Computed values

Q: What does r²SCAN give for NaHgTe (space group C2/m)?
A: The aggregate shear-wave velocity VS is 0.913 km s⁻¹ and the elastic Debye temperature θD is 94.46 K.

Q: What does r²SCAN give for Mn4ZrFe5 (space group P4/mmm) (at 6 GPa)?
A: The aggregate shear-wave velocity VS is 2.997 km s⁻¹ and the elastic Debye temperature θD is 414.9 K.

Task: estimate the PET-OMat-S (machine-learned potential) result for MgCuAgI₄ (space group Ama2).
Answer: aggregate shear-wave velocity VS 1.186 km s⁻¹ and elastic Debye temperature θD 119.1 K

Q: What does r²SCAN give for Cd₃SbCl₃ (space group Pm)?
A: The aggregate shear-wave velocity VS is 1.258 km s⁻¹ and the elastic Debye temperature θD is 129.5 K.

Task: estimate the PET-OMat-S (machine-learned potential) result for K₂CaTiSe₄ (space group P1).
Answer: aggregate shear-wave velocity VS 2.197 km s⁻¹ and elastic Debye temperature θD 239.5 K

Q: What does HSE06 give for CaLaGaGe (space group Amm2) (cell parameters taken from CaLaGaSi)?
A: The aggregate shear-wave velocity VS is 2.756 km s⁻¹ and the elastic Debye temperature θD is 306.4 K.

Q: What does r²SCAN give for VW (space group Cmmm)?
A: The aggregate shear-wave velocity VS is 2.449 km s⁻¹ and the elastic Debye temperature θD is 335.9 K.

Task: estimate the SevenNet-0 (machine-learned potential) result for Co₆NiPd (space group Pm) (Pm atomic arrangement with 67% mixed pairs).
Answer: aggregate shear-wave velocity VS 2.631 km s⁻¹ and elastic Debye temperature θD 390.6 K

Task: estimate the r²SCAN result for In₄Al₂P₃As₃ (space group P3m1).
Answer: aggregate shear-wave velocity VS 2.789 km s⁻¹ and elastic Debye temperature θD 315.6 K

Q: What does PBEsol give for TlMnF₆ (space group R3̄)?
A: The aggregate shear-wave velocity VS is 1.526 km s⁻¹ and the elastic Debye temperature θD is 198.1 K.

Q: What does SevenNet-l3i5 (machine-learned potential) give for Cu₂HgSnTe₄ (space group Aem2)?
A: The aggregate shear-wave velocity VS is 1.477 km s⁻¹ and the elastic Debye temperature θD is 157.2 K.

Task: estimate the PBEsol result for SrH₂F₄ (space group Fddd).
Answer: aggregate shear-wave velocity VS 2.234 km s⁻¹ and elastic Debye temperature θD 324.1 K

Task: estimate the r²SCAN result for Co₄Ga₃Ge (space group R3̄m) (cell parameters taken from Co₄Ga₃Sn).
Answer: aggregate shear-wave velocity VS 2.620 km s⁻¹ and elastic Debye temperature θD 375.1 K

Q: What does PET-OMat-S (machine-learned potential) give for Ni₂InSn₃ (space group P4₂/mcm)?
A: The aggregate shear-wave velocity VS is 1.820 km s⁻¹ and the elastic Debye temperature θD is 222.8 K.

Task: estimate the MACE-MPA-0 (machine-learned potential) result for NbMoCu₂Al₄ (space group C222).
Answer: aggregate shear-wave velocity VS 3.010 km s⁻¹ and elastic Debye temperature θD 409.6 K

Q: What does r2SCAN+D3(BJ) give for titanium(IV) selenide (TiSe₂) (space group Pa3̄)?
A: The aggregate shear-wave velocity VS is 2.679 km s⁻¹ and the elastic Debye temperature θD is 325.7 K.
Experimentally, TiSe2 (hexagonal layered, charge density wave state, P-3m1) has a Debye temperature of 251 K (powder, calorimetric, heat capacity).

Q: What does PBEsol give for SrSbO₃ (space group C2/m)?
A: The aggregate shear-wave velocity VS is 2.837 km s⁻¹ and the elastic Debye temperature θD is 391.2 K.

Task: estimate the PET-OMat-S (machine-learned potential) result for LiGe₂P₃ (space group Cc).
Answer: aggregate shear-wave velocity VS 3.044 km s⁻¹ and elastic Debye temperature θD 366.3 K

Task: estimate the PET-OMat-S (machine-learned potential) result for MnTaMoIr (space group P4̄3m).
Answer: aggregate shear-wave velocity VS 2.628 km s⁻¹ and elastic Debye temperature θD 351.8 K

Task: estimate the r²SCAN result for RbHg₂ScTe₄ (space group I222).
Answer: aggregate shear-wave velocity VS 1.087 km s⁻¹ and elastic Debye temperature θD 105.4 K

Task: estimate the PET-OMat-S (machine-learned potential) result for AgCuZnSnSe₄ (space group P1).
Answer: aggregate shear-wave velocity VS 1.856 km s⁻¹ and elastic Debye temperature θD 210.7 K

Task: estimate the PBEsol result for Ag2Zn2AlGaS6 (space group P1).
Answer: aggregate shear-wave velocity VS 2.447 km s⁻¹ and elastic Debye temperature θD 300.1 K

Q: What does PBEsol give for LaRuCrSi2 (space group I-4m2)?
A: The aggregate shear-wave velocity VS is 3.110 km s⁻¹ and the elastic Debye temperature θD is 399.0 K.

Q: What does PBEsol give for WCo₈ (space group I4/mmm)?
A: The aggregate shear-wave velocity VS is 3.349 km s⁻¹ and the elastic Debye temperature θD is 503.6 K.

Task: estimate the PBEsol result for GaAlN₂ (space group C2/m).
Answer: aggregate shear-wave velocity VS 4.399 km s⁻¹ and elastic Debye temperature θD 641.9 K

Task: estimate the r²SCAN result for CSi₄ (space group Imm2).
Answer: aggregate shear-wave velocity VS 5.801 km s⁻¹ and elastic Debye temperature θD 763.1 K

Task: estimate the PBEsol result for Ga₃AlP₃As (space group Pmm2).
Answer: aggregate shear-wave velocity VS 3.476 km s⁻¹ and elastic Debye temperature θD 417.8 K

Q: What does PBEsol give for Ni3Al (space group Cmmm)?
A: The aggregate shear-wave velocity VS is 3.152 km s⁻¹ and the elastic Debye temperature θD is 473.8 K.
In experiments on Ni3Al (Pm-3m), the Debye temperature is 462 K (from elastic constants, from measured elastic moduli).

Task: estimate the PBEsol result for NbMnPd₆ (space group P4/mmm).
Answer: aggregate shear-wave velocity VS 2.881 km s⁻¹ and elastic Debye temperature θD 391.4 K

Q: What does PBEsol give for KAsH4 (space group C2)?
A: The aggregate shear-wave velocity VS is 1.723 km s⁻¹ and the elastic Debye temperature θD is 234.2 K.

Task: estimate the HISS result for RuAl₂ (space group Cmcm).
Answer: aggregate shear-wave velocity VS 4.008 km s⁻¹ and elastic Debye temperature θD 558.2 K
When RuAl2 (orthorhombic TiSi2 type, Fddd) is measured, the Debye temperature is 520 K (ceramic, from elastic constants, ultrasonic pulse echo).

Q: What does PBEsol give for Tl₂PdF₃Cl (space group Amm2)?
A: The aggregate shear-wave velocity VS is 1.138 km s⁻¹ and the elastic Debye temperature θD is 136.8 K.